Computed values

formula & symmetry & theory & energy of formation [eV/atom] & expt. \\
\hline
D022 Pt3V & #139 & r2SCAN meta-GGA & -0.52 & formation enthalpy -110 kJ/mol (direct synthesis calorimetry at 1473 K) \\
NaSrCaHf2TaO9 & Pnma & HSE06 hybrid DFT & -3.21 & - \\
Sr11Mg24Sb24 & R-3 & r2SCAN meta-GGA & -0.88 & - \\
CsZr14Ga4Sn2Si8 & Immm & r2SCAN meta-GGA & -0.81 & - \\
AsB2PS6 & #146 & r²SCAN+rVV10 & -0.32 & - \\
Ti17O32 & I-4m2 & r2SCAN meta-GGA & -3.27 & - \\
AsGeSSeZr2 & #115 & DFT-LDA & -1.23 & - \\
Al5As3S3 & Pc & r²SCAN+rVV10 & -0.88 & - \\
Fe7PdRuV & #99 & r2SCAN meta-GGA & -0.05 & - \\
Hf2S3 & #12 & r2SCAN meta-GGA & -1.76 & - \\
La2SiO3S2 & I4/m & r2SCAN meta-GGA & -2.98 & - \\
Ni4AgBi5 & Cmcm & r²SCAN+rVV10 & 0.03 & - \\